Q: What does r2SCAN+rVV10 give for RbK3Cl4 [I4/m]?
A: The calculated smallest valence-to-conduction band separation at the same k-point is 5.22 eV.

Task: estimate the DFT-PBE result for SrLa2Sc2O7 [I4/mmm].
Answer: calculated smallest valence-to-conduction band separation at the same k-point 3.50 eV

Q: What does DFT-HSE06 give for Tl3BSe3 [P2_1/m]?
A: The calculated smallest valence-to-conduction band separation at the same k-point is 1.53 eV.

Task: estimate the DFT-HSE06 result for LuAuSn [F-43m].
Answer: calculated smallest valence-to-conduction band separation at the same k-point 1.35 eV

Q: What does DFT-HSE06 give for Rb2PtBr6 [P6_3mc]?
A: The calculated smallest valence-to-conduction band separation at the same k-point is 2.58 eV and the calculated band gap including spin-orbit coupling is 2.42 eV.

Q: What does DFT-PBE give for LuB3O6 [P6_3]?
A: The calculated smallest valence-to-conduction band separation at the same k-point is 5.89 eV.

Task: estimate the DFT-HSE06 result for Cs2AgAuCl6 [C2/m].
Answer: calculated smallest valence-to-conduction band separation at the same k-point 2.23 eV

Q: What does DFT-HSE06 give for Ba3GaSiH5 [R3m]?
A: The calculated smallest valence-to-conduction band separation at the same k-point is 1.50 eV.

Q: What does r2SCAN+rVV10 give for SrSnN2 [R-3m]?
A: The calculated smallest valence-to-conduction band separation at the same k-point is 1.56 eV.

Q: What does DFT-r2SCAN give for TlCr4VS8 [C2/m]?
A: The calculated smallest valence-to-conduction band separation at the same k-point is 0.56 eV.

Task: estimate the DFT-HSE06 result for RbTlSeO3 [P-3].
Answer: calculated smallest valence-to-conduction band separation at the same k-point 3.74 eV

Q: What does DFT-HSE06 give for CaTi2O5 [P-1]?
A: The calculated smallest valence-to-conduction band separation at the same k-point is 4.84 eV.

Q: What does HSEsol give for KCuThS3 [Cmcm]?
A: The calculated smallest valence-to-conduction band separation at the same k-point is 3.00 eV, the mass density is 4.88 g/cm³ and the E_compound − E_competing phases is -20 meV/atom.
In the lab, it shows an optical gap of 2.95 eV (at an unstated temperature, by optical spectroscopy).

Task: estimate the DFT-HSE06 result for Ga2Se2S [Imm2].
Answer: calculated smallest valence-to-conduction band separation at the same k-point 2.49 eV

Task: estimate the DFT-HSE06 result for Ba2TiO4 [Ama2].
Answer: calculated smallest valence-to-conduction band separation at the same k-point 5.40 eV

Task: estimate the DFT-HSE06 result for K2PtBi2 [P21/c].
Answer: calculated smallest valence-to-conduction band separation at the same k-point 0.44 eV